First-principles data

Compound, Space group, System, Theory, Theoretical band-gap energy [eV], measured
InS, Pnnm, -, HSE06, 2.23, "band gap 1.9 eV (single crystal, 300 K, optical measurements)"
Ga2NAs, P3m1, -0.5% (0001) biaxial strain, HSE06, 0.00, -
Al2GaTi3, Cmmm, -, HSE12s, 0.00, -
SnGeHfO6, P312, -, evGW0@r2SCAN, 4.03, -
PtTiSSe3, Pm, +0.75% (100) biaxial strain, BEEF-vdW, 0.35, -
OsV5, Cmmm, -, HSE06, 0.00, -
BiNaSSe, R3m, -, evGW0@r2SCAN, 2.13, -
MnGaGe, P4/nmm, -0.8% uniaxial strain along [100], r²SCAN, 0.00, -